[MACE-MPA-0+D3(BJ) (machine-learned potential)] CsNiCl3 (P63/mmc): ΔHf = -1.41 eV per atom
[r2SCAN] Sn2WS6 (P-3m1, no. 164) (remark: doubtful: it includes the strain energy of another functional's geometry): ΔHf = -0.47 eV per atom
[PBEsol] c-HfO2 (remark: without LO-TO splitting): highest optical phonon frequency at Γ = 587 1/cm [experiment: HfO2 (P21/c): highest zone-centre phonon 773 cm⁻¹ (Raman scattering)]
[PBEsol] CoIrSi2 (P21, no. 4), +3.6% equibiaxial strain in (001): mean atomic volume = 12.4 Å3/atom
[LDA] AsTe (Fm-3m, no. 225), -1% equibiaxial strain in (111) (remark: doubtful): density of electronic states g(E) within roughly 0.2 eV on either side of the Fermi level = 0.528 states/eV per atom, average band velocity magnitude at EF = 14.85 10⁵ m/s
[PBEsol] tetragonal PtS, +1.5% equibiaxial strain in (001) (remark: without LO-TO splitting): highest optical phonon frequency at Γ = 473 1/cm
[PBEsol] Ti2ZrSr3O9 (P-3m1, no. 164), -0.75% equibiaxial strain in (11-20): cell length a = 5.590 Å, lattice parameter c = 6.846 Å, density = 5.289 g/cc, average distance from each atom to its closest neighbor = 2.109 Å, minimum distance from Sr to its nearest neighbors = 2.747 Å, longest Sr bond length in the first coordination shell = 2.866 Å
[PET-OMat-S (machine-learned potential)] In4PAsSb2 (I-4, no. 82), -0.75% equibiaxial strain in (001): strain energy per atom = 0.686 meV atom⁻¹, mean in-plane stress σ∥ (positive = tensile) = -0.463 GPa